Calculated properties

formula	space group	system	functional	remark	result	lab value
Mo2Si2O7	P21/c	-	r2SCAN+U	-	shear modulus 72 GPa; Young's modulus 186 GPa	-
lanthanum trifluoride	P-3m1	-	DD-RSH-CAM with spin-orbit coupling	-	computed band gap 12.9 eV	LaF3 (P-3c1): band gap = 11.2 eV (at an unstated temperature)
CsMnP	P4/nmm	-	r2SCAN+rVV10	-	net moment 0.0 μB/atom	-
NbCrPt₅	Cm	-	r2SCAN	-	energy of formation -0.5 eV/atom	-
Si₃B₄	Pm	-	r2SCAN	-	density 2.33 g/cm³; energy above competing phases 129 meV/atom; cohesive energy 5.44 eV/atom	-
Sc₂MnAlBi	Pmc2₁	-	r2SCAN+rVV10	-	computed band gap 0.0 eV	-
Ti₂SeS₂	C2/c	-	r2SCAN+rVV10	the magnetic order is undecided	largest atomic moment 0.28 μB; magnetisation 0.03 T; size of the spin polarisation at Fermi level 9 %; lead of parallel spins over the best other order 1 meV per magnetic atom	-
In₄AsS₃	I4/mmm	-	r2SCAN	-	density 5.86 g/cm³; energy above competing phases 122 meV/atom; cohesive energy 3.17 eV/atom; states at Fermi level 0.34 per eV per atom	-
magnesium cyanamide	R-3m	gap: G0W0	the Bethe-Salpeter equation (on r2SCAN's bands)	-	binding energy of the lowest singlet exciton by the Bethe-Salpeter equation 1.877 eV; height of the first bright exciton above the lowest singlet 1484 meV; separation of the lowest singlet from the first that isn't dark 1429 meV; total oscillator strength of the first bright exciton 0.16 per nm³; best-polarised oscillator strength of the first bright exciton 0.2 per nm³; height of the lowest singlet exciton above the lowest triplet 451.8 meV	-
CrC₃O₆	R-3	-	r2SCAN+U+rVV10	-	energy of formation -1.5 eV/atom	-
FeAlSi	Cmce	-	r2SCAN	-	volume 14 Å³/atom	-
Mn₄Si₂B	I4/mmm	-	r2SCAN	-	energy of formation -0.1 eV/atom	-
MgHf3Mo	C2/m	-	r2SCAN	-	volume 21 Å³/atom	-
NiPt	R-3m	-	r2SCAN	-	density 15.74 g/cm³; energy above competing phases 19 meV/atom; cohesive energy 5.28 eV/atom; states at Fermi level 0.61 per eV per atom	-
TiCu₃Au₂	Pmm2	-	r2SCAN	-	volume 15 Å³/atom	-
Li₄Mn(O₂)₃	R3c	-	PBE0	-	energy of formation -1.3 eV/atom	-